Calculated properties

Task: estimate the DFT-LDA result for InGa5As5Sb in P3m1, #156 (-2.4% isotropic strain within the (0001) plane).
Answer: energy difference ΔE with respect to the unstrained lattice 13.92 meV per atom and ⟨σ∥⟩ (tension positive) -3.946 GPa

Task: estimate the DFT (PBEsol) result for Cd4SiS6 in Cc.
Answer: atomic volume 22.6 Å3/atom
Experimentally, Cd4SiS6 (Cc) has a volume of 22.78 Å³/atom (diffraction).

Q: What does PET-OMat-S (machine-learned potential) give for Pb2SnS3 in P-3m1, #164 (remark: without LO-TO splitting)?
A: The maximum zone-center phonon frequency (no LO-TO splitting) is 223 1/cm.

Task: estimate the PET-MAD-S 1.6 (machine-learned potential) result for Ga2B2N3P in P3m1 (remark: doubtful: it includes the strain energy of another functional's geometry).
Answer: formation energy per atom -0.12 eV per atom

Task: estimate the DFT (r2SCAN) result for Sc5InAlN7 in Cm (-2.4% biaxial strain in the (001) plane, other dimensions held).
Answer: average nearest-neighbor distance 2.152 Å, shortest bond length from Al to its first coordination sphere 2.116 Å and longest Al–X distance (X = first-shell neighbor) 2.128 Å

Task: estimate the MACE-MPA-0 (machine-learned potential) result for CoPdCu in P-3m1.
Answer: elastic stiffness constant C44 57.21 GPa, Poisson's ratio (Voigt–Reuss–Hill average) 0.321, aggregate compressional wave velocity VP 5.119 km s⁻¹, polycrystalline transverse sound velocity 2.627 km s⁻¹ and Debye temperature from elastic wave velocities 371.7 K

Q: What does DFT (PBEsol) give for Cr2AgTe4 in Fd-3m?
A: The cell length a is 11.28 Å, the density ρ is 6.690 g/cm³, the average nearest-neighbor distance is 2.683 Å, the shortest bond length from Te to its first coordination sphere is 2.682 Å and the longest Te–X distance (X = first-shell neighbor) is 2.688 Å.
Experimentally, it has a = 11.371 Å (diffraction).

Q: What does DFT-LDA give for MoGeSi in Cmcm, #63 (-1% isotropic strain within the (010) plane)?
A: The near-Fermi-level density of states (DOS, window half-width ≈ 0.2 eV) is 0.161 states/eV per atom.

Q: What does DFT (PBE) give for VPtSi in F-43m (on the lattice of VRuSi)?
A: The near-Fermi-level density of states (DOS, window half-width ≈ 0.2 eV) is 0.738 states/eV per atom, the mean carrier speed at the Fermi energy is 1.874 10⁵ m/s, the spin polarisation near the Fermi level is 90.81 % and the largest atomic spin magnetic moment is 0.930 Bohr magnetons.

Q: What does WC give for an atomically thin sheet of vanadium(III) oxybromide?
A: The calculated electronic band gap is 0.00 eV.

Task: estimate the SevenNet-l3i5 (machine-learned potential) result for Sr2HfZrN4 in C2/m, #12.
Answer: atomic volume 14.6 Å3/atom

Q: What does DFT (PBE) give for NbReSi in P-62m, #189?
A: The cell length a is 6.866 Å, the lattice parameter c is 3.316 Å, the density ρ is 11.30 g/cm³ and the average nearest-neighbor distance is 2.544 Å.
Experimentally, it has a = 6.719, c = 3.485 Å (hexagonal ZrNiAl-type, 300 K, powder XRD).

Task: estimate the DFT (PBEsol) result for Al3Sb2As in P3m1, #156.
Answer: directionally averaged hole effective mass (harmonic mean) 0.182 mₑ, GH 31.22 GPa, Young's modulus E in the Hill approximation 79.45 GPa, elastic stiffness constant C11 104.5 GPa and elastic stiffness constant C12 36.81 GPa

Task: estimate the DFT (PBE) result for Hg5Zn3S7Se in P3m1 (-1.5% biaxial strain in the (11-20) plane, other dimensions held).
Answer: energy difference ΔE with respect to the unstrained lattice 4.788 meV per atom and ⟨σ∥⟩ (tension positive) -2.018 GPa

Q: What does DFT (PBE) give for GaNbC2 in R3m, #160 (remark: doubtful)?
A: The directionally averaged hole effective mass (harmonic mean) is 0.709 mₑ.

Q: What does DFT (PBE) give for KAgBrI in R3m, #160 (at 1.5 GPa)?
A: The atomic volume is 31.6 Å3/atom.

Task: estimate the DFT (PBEsol) result for LaPbAlTiO6 in F-43m, #216 (remark: doubtful).
Answer: electron band mass 1.10 mₑ

Task: estimate the PBE+U result for CuMnVO4 in Cmcm, #63.
Answer: cell length a 5.931 Å, b 8.883 Å and lattice parameter c 6.441 Å
In experiments on it, a = 5.787, b = 8.807, c = 6.41 Å (293 K, diffraction, on the paper's own axes).

Q: What does rev-vdW-DF2 give for MoSeTe in P-6m2, #187 (+1.2% isotropic strain within the (0001) plane)?
A: The strain along the (0001) plane normal is -0.592 %.

Task: estimate the DFT (PBEsol) result for HfRuPtSi2 in I-4m2.
Answer: near-Fermi-level density of states (DOS, window half-width ≈ 0.2 eV) 0.352 states/eV per atom, Drude ħω_p (rms average over x, y and z) 5.005 eV, unscreened plasma energy in the basal plane 4.385 eV, c-axis unscreened plasma energy 6.058 eV, direction-averaged resistivity scaling figure of merit (ρ0λ) 13.11 10⁻¹⁶ Ω m² and bulk resistivity × MFP, basal plane 16.26 10⁻¹⁶ Ω m²

Task: estimate the rev-vdW-DF2 result for PbSiGe2 in P-4m2 (+1% biaxial strain in the (001) plane).
Answer: atomic volume 27.2 Å3/atom

Task: estimate the DFT-LDA result for Li2TiTeO6 in R3, #146 (same cell size and shape as Li2ZrTeO6).
Answer: calculated direct gap Eg,dir 2.369 eV
In experiments on unstrained Li2TiTeO6 (Pnn2), the band gap is 3.67 eV.

Q: What does r²SCAN+D3(BJ) give for H3TeCCl3 in P21/c, #14 (under uniaxial strain of +2% in the [010] direction) (remark: doubtful)?
A: The cell length a is 10.14 Å.
Experimentally, H3TeCCl3 (P21/c) has a = 10.307 Å (crystal structure determination, on the paper's own axes).

Q: What does PET-OMAD-S (machine-learned potential) give for AgCu3O2 in Cmce, #64 (+2% biaxial strain in (001), no Poisson relaxation)?
A: The energy difference ΔE with respect to the unstrained lattice is 6.273 meV per atom and the ⟨σ∥⟩ (tension positive) is 3.398 GPa.